Simulation summary

Tl₃VSe₂S₂ [Fmm2] by G0W0 with spin-orbit coupling → theoretical band gap 2.25 eV
Ti₆O₁₁(OH)₂ (hydrogen hexatitanate) [C2/m] by HSE06 hybrid DFT → theoretical band gap 4.62 eV
Sr₂PdO₃ [Immm] by GW (G₀W₀@r2SCAN) → theoretical band gap 2.17 eV
ZnPo [F-43m] by QSGW → theoretical band gap 0.79 eV
Cu3VSe2S2 [Cmm2] by HSE06 hybrid DFT → theoretical band gap 1.79 eV
α-gallium oxide by DD-RSH-CAM with spin-orbit coupling → theoretical band gap 5.88 eV; vs measured: band gap 5.1 eV (α, corundum)
CsTmW₂O₈ [P-3m1] by HSE06 hybrid DFT (remark: 4f levels left out) → theoretical band gap 6.31 eV
Zn7Be8PdS16 [P1] by HSE06 hybrid DFT → theoretical band gap 1.40 eV
InCrO₃ [R-3] by HSE06 hybrid DFT → theoretical band gap 3.76 eV
LiVO3 [P21/c] by HSE06 hybrid DFT → theoretical band gap 4.65 eV; vs measured: LiVO3 (C2/c): band gap 3.1 eV (powder, 295 K, diffuse reflectance)
La3CoO7 [Cmcm] by r2SCANh → theoretical band gap 0.53 eV
Pb₃TiO₆ [Cmc2₁] by G0W0 with spin-orbit coupling → theoretical band gap 2.19 eV
Ti3ZnC2 [P63/mmc] by r2SCAN meta-GGA → theoretical band gap 0.00 eV
Ba₂La₃Si₇ [Cmcm] by r2SCAN meta-GGA → theoretical band gap 0.00 eV
Al27AsP26 [F-43m] by B3LYP → theoretical band gap 2.97 eV
Y3GaO6 [Cmc21] by HSEsol → theoretical band gap 5.48 eV; vs measured: band gap 5.49 eV (powder, UV-visible absorption)